Simulation summary

| crystal | symmetry | case | functional | remark | result | lab value |
|---|---|---|---|---|---|---|
| SrMgZn2(11-20) surface | R-3m | 4.6-Å-thick slab | PBEsol | - | E_vac − E_F 3.35 eV | - |
| AlB7P6As2 | P3m1 | B_P (q = 0) (site 1 of 6), 48 atoms per supercell | HSE06 | - | DOS near E_F (about ±0.4 eV) 0.046 states/eV per atom | - |
| Ta2Co6B | Fm-3m | N_B, 1 in every 4 substituted | TM | - | DOS near E_F (about ±0.4 eV) 0.569 states/eV per atom; electron spin polarization in an energy window around E_F -10.28 %; total spin magnetic moment of the cell 1.73 μB; largest local spin magnetic moment μ_spin 0.126 μB | - |
| BaYAgSSe2 | Cmcm | - | PBEsol | - | mean atomic volume 24.8 Å³ per atom | - |
| MoSe2 | Pa-3 | - | PBEsol | - | total magnetic moment per atom 0.61 μB/atom | - |
| InS | R-3m | sheet, 2 layers | rVV10 | - | average electron effective mass 0.20 m₀ | - |
| AlP3 | - | (10-11)-oriented slab, around 10 angstroms thick, outermost aluminum swapped out for gallium | LDA | doubtful | E_vac − E_F 4.79 eV | - |
| TaO2(010) surface | P2_1/c | 9.6-Å-thick slab | HSE06 | - | computed E_g (direct) 1.522 eV | TaO2 (P42/mnm): band gap = 0.3 eV (film, spectroscopic ellipsometry) |
| LuScO3 | Pnma | (001) surface, 10.6 Å film | PBEsol | - | specific surface energy 1.51 J/m2 | - |
| V8Rh | I4/mmm | Fe_V (next to 8 V), 1 in every 24 substituted | r2SCAN | - | ΔE_sub -0.05 eV | - |
| Al2MnWO8 | Cmmm | - | PET-OMat-S (machine-learned potential) | - | compression modulus 192 GPa | - |
| BeCd4Se5 | I-4 | P_Se (next to 4 Cd), 1 in every 15 substituted | r2SCAN+D3(BJ)-ATM | doubtful: the moment doesn't fit the electron count, so bands are partly filled on this k-mesh | total spin magnetic moment of the cell 0.778 μB; largest local spin magnetic moment μ_spin 0.186 μB | - |
| Ca2Cu3ZnGa4 | P-4m2 | - | r2SCAN | - | DOS near E_F (about ±0.4 eV) 0.379 states/eV per atom | - |
| Ti2V8GeSi5 | P1 | v_Ti (q = 0), relative to the pure elements, supercell of 32 atoms | r2SCAN | - | formation enthalpy 1.52 eV | - |
| KLa2TaO6 | C2/m | F_O (site 1 of 4), 1 in every 24 substituted | HSE06 | - | computed largest spacing between adjacent energy levels near the Fermi level 4.062 eV; computed energy gap between occupied and unoccupied states 1.142 eV; total spin magnetic moment of the cell 1 μB; largest local spin magnetic moment μ_spin 0.048 μB | - |
| V6MnIn | Pm-3 | neutral vanadium-on-Mn antisite defect, 32 atoms per supercell | HSE06 | - | DOS near E_F (about ±0.4 eV) 0.746 states/eV per atom | - |
| InGa4NAs4 | Cm | - | HSE06 | - | computed energy gap between occupied and unoccupied states 0.163 eV | - |
| Ge3Si2 | I4_1/amd | H_i (q = 0), 30-atom host supercell, Si-rich regime | LDA | doubtful: it includes the strain energy of another functional's geometry | formation enthalpy 1.26 eV | - |
| SrPdZn | Pnma | - | SOGGA | - | enthalpy of formation -0.46 eV atom⁻¹ | - |
| In2AlN2As(100) surface | Imm2 | 5.5-Å-thick slab | SOGGA | - | E_vac − E_CBM 4.55 eV | - |
| NaNiO2(100) surface | Pmmn | 4.2-Å-thick slab | HSE12 | - | computed bandgap energy 2.04 eV | - |
| MnCoGa(100) surface | I4mm | 5.9-Å-thick slab | HSE06 | - | E_vac − E_F 3.57 eV | - |
| Au2AgCuIn | R3m | - | r2SCAN | - | lattice parameter along the a axis 2.978 Å; unit-cell edge length c 33.99 Å; calculated density 12.97 g cm⁻³; mean nearest-neighbour (NN) spacing 2.788 Å; closest atom–atom distance 2.673 Å | - |
| Ag2ZnGeTe4 | I-42m | neutral Zn vacancy, 32-atom cell, from the pure elements | PBEsol | - | formation enthalpy 1.27 eV | - |
| HfZrCuSi4 | - | (001)-oriented slab, roughly 7 angstroms thick, using the ordered phase's crystallographic axes, outermost copper atoms replaced by gold | r2SCAN | - | E_vac − E_F 4.47 eV | - |
| PtCu4 | I4/m | - | MEAM (force field) | - | compression modulus 156 GPa | - |
| NaCdSb | P4/nmm | Al_Cd, 1 in every 8 substituted | r2SCAN+SOC | doubtful | ΔE_sub 0.60 eV | - |
| BeAg2GeSe4 | I-4 | Br_Se, 1 in every 16 substituted | r2SCAN | - | total spin magnetic moment of the cell 1 μB; largest local spin magnetic moment μ_spin 0.219 μB | - |
| PtAl3 | Pnma | - | r2SCAN | - | mean atomic volume 16.3 Å³ per atom | - |
| BeZn3S4(100) surface | I-42m | 13.1-Å-thick slab | LDA | - | IP 6.52 eV | - |
| NbNiSi | Pnma | - | PET-OMat-S (machine-learned potential) | - | enthalpy of formation -0.73 eV atom⁻¹ | - |
| In2GaTe3 | C2/m | (100) surface, 12.8 Å film | r2SCAN | - | mean nearest-neighbour (NN) spacing 2.905 Å; film thickness measured between the outermost atomic centers 11.50 Å; closest atom–atom distance 2.667 Å | - |